Computed values

1. Sc₂In₂C in R3̄m, no. 166: DFT-PBEsol average DOS within approximately ±0.2 eV of the Fermi level 0.584 states/eV per atom
2. carbon dioxide-III, 2 GPa: rev-vdW-DF2 m_h* (harmonic average over directions) 2.490 m0
3. Fe₂Mo in P6₃/mmc, no. 194: SevenNet-0 (machine-learned potential) atomic volume 12.1 Å³ per atom
4. RuCo₆Ag₃ in P3m1, no. 156: DFT-r2SCAN net magnetization 1.07 Bohr magnetons per atom
5. cubic hafnium(IV) nitride, -1.2% [111] uniaxial strain: HISS atomic volume 10.6 Å³ per atom; vs lab value: unstrained Hf3N4 (I-43d): volume = 10.75 Å³/atom (diffraction)
6. LuInOSe₂ in P4/nmm, no. 129: DFT-r2SCAN ΔH_f -1.95 eV atom⁻¹
7. AgCu₂PSe₄ in I4̄2m, no. 121: MS2 (remark: doubtful: it includes the strain energy of another functional's geometry) ΔH_f -0.06 eV atom⁻¹
8. MgZn₅S₆ in C222, no. 21: M05 calculated direct gap E_g,dir 4.461 eV, median ħω of optical transitions 8.598 eV